Simulation summary

When sulvanite-type copper vanadium telluride (temperature: 600, carriers: electrons, doping: 19) is calculated with AMSET, without screening, in r2SCAN with spin-orbit coupling, the μ$_{n}$ at 600 K from AMSET is 10 cm2/V·s, the n-type Seebeck coefficient S (10¹⁹ cm⁻³, 600 K, AMSET) is -620 μV K⁻¹ and the maximum n-type power factor at 600 K (AMSET) is 37.5 μW/(cm K²).
When tetragonal Zr$_{3}$Ga$_{2}$ (P4/mbm) is calculated with r²SCAN, the cell volume per atom is 20.0 Å3/atom. In experiments on it, the volume is 19.94 Å³/atom (diffraction).
We ran r2SCAN+rVV10 with independent particles and HSE06's gap, where absorption reaches 1 per μm on tetragonal ordered Mg$_{0.5}$Zn$_{0.5}$Te (P$\bar{4}$m2) and found that its photon energy at which the absorption coefficient reaches 1 μm⁻¹ is 2.59 eV.
We ran r²SCAN on orthorhombic HfNb$_{2}$C (Cmmm) and found that its magnetic moment per atom is 0.00 μB/atom.
We ran r2SCAN, from the Fermi surface on triclinic Pd$_{4}$Cu$_{5}$Al (P$\bar{1}$) and found that its ⟨ħω_p⟩ is 5.92 eV.
We ran r²SCAN on hexagonal FeIr (P$\bar{6}$m2) and found that its crystallographic density D$_{x}$ is 15.56 g/cm³, its energy relative to competing phases is 108 meV per atom, its cohesive energy (E$_{coh}$) is 5.99 eV per atom and its total density of states (TDOS) at E$_{F}$ is 0.68 per eV per atom.
When rhombohedral ordered As$_{2}$Te$_{1.5}$Se$_{1.5}$ (R3m) is calculated with HSE06, the calculated smallest valence-to-conduction band separation at the same k-point is 0.71 eV.
When triclinic Y$_{4}$Zr$_{3}$O$_{12}$ (P$\bar{1}$) is calculated with r²SCAN, the compression modulus is 169 GPa.
We ran r²SCAN on Mg5VRh6 (Cmmm) and found that its magnetic moment per atom is 0.00 μB/atom.
When monoclinic MgIrO$_{4}$ (P2$_{1}$/c) is calculated with r²SCAN, the crystallographic density D$_{x}$ is 7.18 g/cm³, the energy relative to competing phases is 53 meV per atom, the cohesive energy (E$_{coh}$) is 4.82 eV per atom and the total density of states (TDOS) at E$_{F}$ is 0.10 per eV per atom.
When rhombohedral Ba$_{2}$NdSbO$_{6}$ (R$\bar{3}$) is calculated with the Hubbard-I limit (on PBEsol, with multiplets scaled to measurement), the f-ion valence in the Hubbard-I approximation is 3 and the energy to transfer an electron from the valence band to the f shell (Hubbard-I) is 5.4 eV.
We ran isotropic Eliashberg theory in r2SCAN on Cu2ZrIn (Fm-3m) and found that its superconducting critical temperature T$_{c}$ from the isotropic Eliashberg equations is 0.0 K.
When orthorhombic Y$_{2}$NiIn$_{2}$Sn$_{4}$(130) (Cmmm) (ISPIN = 1) is calculated with r²SCAN, the surface energy is 0.85 J m⁻².
We ran HSE06 on orthorhombic ScVO$_{3}$ (Pnma) (temperature: 300) and found that its HSE06-BTE ratio of four-phonon to total scattering for heat-conducting modes at T = 300 K is 10.4 % and its phonon MFP at 50% of cumulative κ$_{L}$ at 300 K from the HSE06 Boltzmann transport equation is 10.9 nm.
When rhombohedral InSiTe$_{3}$ (R$\bar{3}$) is calculated with a fit to the RPA's screening (on r2SCAN's bands), the range-separation parameter is 1.17 Å⁻¹.
When monoclinic Pd$_{16}$B$_{3}$ (C2/c) is calculated with Meep, on r2SCAN, the 365 nm extinction ratio as a wire-grid polarizer is 21.7 dB and the TM transmittance of the wire-grid polarizer at 365 nm is 65 %.
When tetragonal MnCo$_{8}$ (I4/mmm) is calculated with r²SCAN, the cell volume per atom is 11.2 Å3/atom.
We ran B3LYP on tetragonal LiSrN (P4$_{2}$/mmc) and found that its high-frequency dielectric constant is 5.19, its lowest zone-center optical phonon frequency is 114 cm-1 and its max. Gamma-point phonon frequency (incl. LO/TO splitting) is 631 cm-1.
We ran r²SCAN on monoclinic Li$_{2}$Y$_{4}$InGe$_{4}$(60$\bar{1}$) (C2/m) and found that its WF is 3.46 eV.
When monoclinic Cu$_{2}$CoSiO$_{5}$ (C2/m) is calculated with Boltzmann equation in the hybrid HSE06 (remark: without scattering by spins), the HSE06 Boltzmann-transport lattice thermal conductivity anisotropy (highest/lowest direction) at 300 K is 2.53, the LTC in the most thermally resistive direction at 300 K from the phonon Boltzmann equation at the HSE06 level is 1.69 W/m-K and the direction-averaged lattice thermal conductivity κ$_{lat}$ at 300 K from the HSE06 phonon BTE is 2.92 W/m-K.
When Ca3Bi2Te6 (R-3m) is calculated with derived from AMSET without the carriers' screening of phonons (r2SCAN's bands fitted to HSE06's, with spin-orbit coupling), and from the phonons' Boltzmann equation (r2SCAN+rVV10), the n-type zT_max at 600 K with κ$_{lat}$ extrapolated from 300 K is 0.123.
When fluorcaphite (SrCa$_{4}$(PO$_{4}$)$_{3}$F) is calculated with r²SCAN, the cell volume per atom is 12.7 Å3/atom.
When trigonal LaZnGeH (P3m1) is calculated with r2SCAN+rVV10, the crystallographic density D$_{x}$ is 6.68 g/cm³, the energy relative to competing phases is -87 meV per atom and the cohesive energy (E$_{coh}$) is 3.87 eV per atom.
When Y2W2O7 (I41/a) is calculated with HSE06, on the structure from r2SCAN+U, of the electrons alone, at long wavelengths, the refractive index anisotropy (Δn) is 0.024 and the optical refractive index is 2.447.